Computed values

According to DD-RSH-CAM, hexagonal H1 S1 Sc1 (P6$_3$/mmc, #194) has a computed band gap of 1.94 eV.
At the r2SCAN+rVV10 level, TlAgHgSe3 (Cm) shows a computed band gap of 0.00 eV.
At the HSE level, tetragonal Cl1 O4 Pa1 Pb2 (P4/mmm, #123) shows a computed band gap of 3.34 eV.
According to rev-vdW-DF2, monoclinic Lu4 O4 Se1 Te1 (P2/m, #10) has a computed band gap of 0.98 eV.
According to HSE, monoclinic Au1 Bi2 I1 O4 (C2/m, #12) has a computed band gap of 2.29 eV.
According to HSEsol, tetragonal Hg1 K2 S4 Sn1 (I$\bar{4}$2m, #121) has a computed band gap of 2.96 eV.
At the HSEsol level, orthorhombic Cs1 K1 P3 (Fmmm, #69) shows a computed band gap of 1.43 eV.
According to GGA-PBE, orthorhombic B1 Mg1 Ni1 (Pnma, #62) has a computed band gap of 0.00 eV.
At the r²SCAN level, hexagonal Be3 N4 Ti2 (P6$_3$/mmc, #194) shows a computed band gap of 0.00 eV.
According to HSE, orthorhombic Ba1 Ca1 Pt1 (Pnma, #62) has a computed band gap of 0.00 eV.
According to HSEsol, hexagonal Cs1 Sb1 Zn1 (P6$_3$/mmc, #194) has a computed band gap of 1.06 eV.
According to r2SCAN+U, cubic Co1 F6 Ta1 (Fm$\bar{3}$m, #225) has a computed band gap of 1.05 eV.
According to HSE, orthorhombic lanthanum tantalum oxynitride (Ima2, #46) has a computed band gap of 2.14 eV. Experiment gives LaTaON2 (perovskite) an optical gap of 2.0 eV (powder, from absorption onset wavelength, diffuse reflectance).
According to r2SCAN+rVV10, 3R-MoTe2 (R3m) has a computed band gap of 0.91 eV. In experiments on MoTe2 (phase not stated), the band gap is 1.0 eV (approximate).
At the DD-r2SCANH level, tetragonal B1 Be1 Na1 P2 (I$\bar{4}$m2, #119) shows a computed band gap of 1.06 eV.
According to HSE, rhombohedral Cd4 Na1 P3 (R$\bar{3}$m, #166) has a computed band gap of 0.65 eV. Experimentally, Cd4 Na1 P3 (R-3m) has a band gap of 1.0 eV (nanostructure, diffuse reflectance).